HSE06 gives RbRa2Nb3O10 (space group P1) a volume of 15.1 Å³ per atom.
r2SCAN gives Ta3Ni4IrPt2 (space group C2/m) a volume of 13.9 Å³ per atom.
r2SCAN+rVV10 gives BaTiSe3 (space group P63/mmc) a volume of 25.8 Å³ per atom.
r2SCAN gives LaPdAl (space group Pnma) a volume of 22.0 Å³ per atom.
r2SCAN+rVV10 gives Rb2LiRhBr6 (space group Fm-3m) a volume of 28.0 Å³ per atom.
r2SCAN+rVV10 gives Sc2GeF8 (space group Imm2) a volume of 14.9 Å³ per atom.
r2SCAN predicts that Hg3Ga6S11 (space group P1) has a volume of 23.3 Å³ per atom.
PBE predicts that RbIF6 (space group P63mc) has a volume of 37.4 Å³ per atom.
r2SCAN+U gives LaFeRhO6 (space group P21/m) a volume of 12.9 Å³ per atom.
r2SCAN+rVV10 gives PbS2O6 (space group R-3) a volume of 15.9 Å³ per atom.
r2SCAN predicts that ReRuSiP (space group P21) has a volume of 13.6 Å³ per atom.
Experiment gives SrSO4 (Pnma) a volume of 12.78 Å³/atom (diffraction). r2SCAN+rVV10 gives SrSO4 (space group Cmcm) a volume of 14.3 Å³ per atom.
r2SCAN gives Ta2NiB2H (space group P4/mbm) a volume of 9.5 Å³ per atom.
r2SCAN+rVV10 gives K2UGeO6 (space group P42/m) a volume of 16.0 Å³ per atom.
r2SCAN+U+rVV10 predicts that CoPtI6 (space group R-3) has a volume of 31.8 Å³ per atom.
r2SCAN predicts that NbNi8 (space group I4/mmm) has a volume of 11.2 Å³ per atom.
r2SCAN predicts that LaFeNi4 (space group P6/mmm) has a volume of 14.4 Å³ per atom.
Measurements on Cs2PdI2Cl4 (I4/mmm) find a volume of 33.15 Å³/atom (diffraction). r2SCAN+rVV10 gives Cs2PdI2Cl4 (space group I4/mmm) a volume of 32.0 Å³ per atom.
r2SCAN gives FePdPt (space group Imm2) a volume of 14.3 Å³ per atom.
In the lab, Rb2P3 (Fmmm) shows a volume of 31.77 Å³/atom (diffraction). LAK gives Rb2P3 (space group Fmmm) a volume of 32.0 Å³ per atom.
r2SCAN predicts that Mn2Fe5As4 (space group P4mm) has a volume of 15.3 Å³ per atom.
r2SCAN predicts that MgCu2Si2 (space group I4/mmm) has a volume of 14.9 Å³ per atom.
r2SCAN+U predicts that KLi2CrF6 (space group P4mm) has a volume of 12.7 Å³ per atom.
r2SCAN gives Ta4CrB3 (space group I4/mcm) a volume of 12.3 Å³ per atom.